Formula, Space group, Method, Volume [Å^3/atom], measured
rhombohedral BiCrO3, "R32, rhombohedral", MACE-MPA-0+D3(BJ) (machine-learned potential), 13.2, "BiCrO3 (C2/c): volume = 11.79 Å³/atom (130 K, diffraction)"
monoclinic Hf2ZrWC4, "C2/m, monoclinic", PET-MAD-S 1.6 (machine-learned potential), 12.0, -
rhombohedral Ge4SnSiN8, "R3m, rhombohedral", rVV10, 10.9, -
tetragonal VNbO4, "I-4m2, tetragonal", GGA-PBEsol, 12.0, -
tetragonal BaPbTi2O6, "P4/mmm, tetragonal", GGA-PBEsol, 12.4, -
Cd3SeTe2, Imm2, Stillinger-Weber (force field), 31.8, -
orthorhombic GeSe2, "Fdd2, orthorhombic", GGA-PBE, 33.7, -
monoclinic Bi2Te3, "C2/m, monoclinic", LDA, 33.6, Bi2Te3 (R-3m): volume = 33.95 Å³/atom (diffraction)
monoclinic ZrSn2S6, "C2/m, monoclinic", rev-vdW-DF2, 23.1, -
β-Y2Si2O7, "C2/m, monoclinic", SevenNet-0+D3(BJ) (machine-learned potential), 13.2, "volume = 12.92 Å³/atom (280 K, diffraction)"
low-temperature LaIr2Si2, -, GGA-PBE, 17.8, volume = 17.18 Å³/atom (diffraction)
trigonal TaWN2, "P3m1, trigonal", SevenNet-l3i5 (machine-learned potential), 12.5, -
Ga2Al3As2P3, Cm, PET-OMAD-S (machine-learned potential), 21.3, -
InSnO3Br, Pmmm, GGA-PBE, 16.9, -
trigonal Mg2Zn3CdSSe5, "P3m1, trigonal", GGA-PBE, 25.1, -
monoclinic Zn2SSe, "Cm, monoclinic", SevenNet-0 (machine-learned potential), 21.9, -